Computed values

HSE06@PBE predicts that the (110) surface plane of 3C-silicon carbide (F4̄3m) (4.7 Å film, hydrogen-capped) has a theoretical minimum vertical band gap of 3.861 eV. Experimentally, bulk SiC (3C, F-43m) has a smallest direct gap of 5.8 eV (X5v-X1c critical point transition, assigned with band calculation, reflectivity).
LDA gives the (112̄0) surface plane of Cu₂InAlSe₄ (copper indium aluminum selenide) (P3̄m1) (9.9 Å film) a theoretical minimum vertical band gap of 0.660 eV.
PBE predicts that CuPt-ordered Ga2PAs (R3m) has a theoretical minimum vertical band gap of 1.072 eV. Experiment gives GaP0.5As0.5 (alloy, F-43m) a smallest direct gap of 2.04 eV (polycrystal, 1e+17 carriers per cm³, 300 K, electroreflectance).
SCAN predicts that wurtzite BP (P63mc) has a theoretical minimum vertical band gap of 3.062 eV. Measurements on BP (F-43m) find a smallest direct gap of 4.25 eV (film, photo- and electroreflectance).
PBEsol+D3(BJ) gives the (110) surface plane of orthorhombic tridymite (silicon dioxide) (C222₁) (4.3 Å film) a theoretical minimum vertical band gap of 5.857 eV. In the lab, bulk SiO2 (P42/mnm) shows an optical gap of 8.75 eV (single crystal, 290 K, optical absorption threshold).
revPBE+D3(BJ) predicts that the (100) surface plane of magnesium metasilicate (C2/m) (20.7 Å film) has a theoretical minimum vertical band gap of 3.277 eV. In experiments on bulk MgSiO3 (enstatite, Pbca), the band gap is 8.8 eV (300 K, normal-incidence specular reflectance).
HSE06 predicts that the (10-10) surface of In6SbAs2P3 (P31m) (19.5 Å film) has a theoretical minimum vertical band gap of 1.130 eV.
PBEsol gives the (010) surface of TaVO5 (P21/m) (3.7 Å film) a theoretical minimum vertical band gap of 1.875 eV.
PBEsol gives the (010) surface plane of YSc₃InN₅ (yttrium scandium indium nitride) (Imm2) (9.2 Å film) a theoretical minimum vertical band gap of 0.711 eV.
HSE06@PBE predicts that the (001) surface plane of cubic zirconium oxysulfide (8.5 Å film) has a theoretical minimum vertical band gap of 3.435 eV.
PBE+D3 predicts that Ge₅SiP₆ (Cm) has a theoretical minimum vertical band gap of 0.467 eV.
PBEsol+D3(BJ) gives the (010) surface plane of ordered Ga₀.₅Al₀.₅As (Pmc2₁) (13.8 Å film) a theoretical minimum vertical band gap of 1.175 eV.
rev-vdW-DF2 gives a 2D slab of PtSSe (P2₁/m) (2 layers) a theoretical minimum vertical band gap of 0.983 eV.
PBE predicts that the (010) surface plane of ordered Hf₀.₅Zr₀.₅O₂ (Pc) (5.2 Å film) has a theoretical minimum vertical band gap of 3.954 eV.
LDA predicts that the (010) surface plane of Ga₂AlP₂As (Cm) (7.8 Å film) has a theoretical minimum vertical band gap of 1.282 eV.
PBEsol+D3 predicts that the (112̄0) surface plane of InAlO₃ (indium aluminum oxide) (R3c) (10.3 Å film) has a theoretical minimum vertical band gap of 1.854 eV.
PBE gives the (112̄0) surface plane of ordered Cd₀.₅Hg₀.₅Se (P3m1) (4.3 Å film) a theoretical minimum vertical band gap of 2.090 eV.
AM05 gives the (100) surface plane of Mg₅SSe₃Te (Imm2) (6.4 Å film) a theoretical minimum vertical band gap of 2.098 eV.
HSE06@PBE predicts that lithium calcium silicate (I4̄2m) has a theoretical minimum vertical band gap of 7.733 eV.
HSEsol predicts that ScHO2 (Cmc21) has a theoretical minimum vertical band gap of 6.222 eV.
HSE06@PBE predicts that matlockite-type BaFI (P4/nmm) has a theoretical minimum vertical band gap of 4.824 eV.
PBE+D3(BJ) predicts that LuCuNI (P3m1) has a theoretical minimum vertical band gap of 1.385 eV.
r²SCAN predicts that the (112̄0) surface plane of ordered Cd₀.₅Zn₀.₅S (R3m) (9.9 Å film) has a theoretical minimum vertical band gap of 2.342 eV.
HSE06@PBE predicts that the (110) surface plane of lithium metasilicate (Cmc2₁) (9.3 Å film) has a theoretical minimum vertical band gap of 5.863 eV.
r²SCAN+D3(BJ) predicts that Al₃P₂As (I4̄m2) has a theoretical minimum vertical band gap of 2.233 eV.
HSE06@PBE predicts that a 2D slab of LuTlPI (R3m) (3 layers) has a theoretical minimum vertical band gap of 1.936 eV.
LDA (VWN) gives a sheet of WSeTe (P-3m1) (3 layers) a theoretical minimum vertical band gap of 1.384 eV.
HSE06@PBE gives the (010) surface of Cs4RbF5 (C2/m) (4.3 Å film) a theoretical minimum vertical band gap of 6.247 eV.
HSE06 predicts that the (110) surface plane of zinc blende ZnSe (F4̄3m) (12.0 Å film) has a theoretical minimum vertical band gap of 2.888 eV. In experiments on bulk ZnSe (F-43m), the band gap is 2.82 eV.
PBEsol predicts that the (110) surface plane of B1 strontium telluride (4.7 Å film) has a theoretical minimum vertical band gap of 2.297 eV. In experiments on bulk SrTe (Fm-3m), the smallest direct gap is 3.6 eV (optical spectroscopy).
PBEsol gives a sheet of rhombohedral Bi2Te3 (R-3m) (2 layers) a theoretical minimum vertical band gap of 0.588 eV. When bulk Bi2Te3 (R-3m) is measured, the smallest direct gap is 0.18 eV.
LAK predicts that the (112̄0) surface plane of ordered In₀.₅Ga₀.₅P (P3m1) (6.0 Å film) has a theoretical minimum vertical band gap of 1.761 eV. Measurements on bulk In0.5Ga0.5P (alloy, F-43m) find a band gap of 1.9 eV (298 K, direct, disordered, lattice-matched to GaAs, spectroscopic ellipsometry).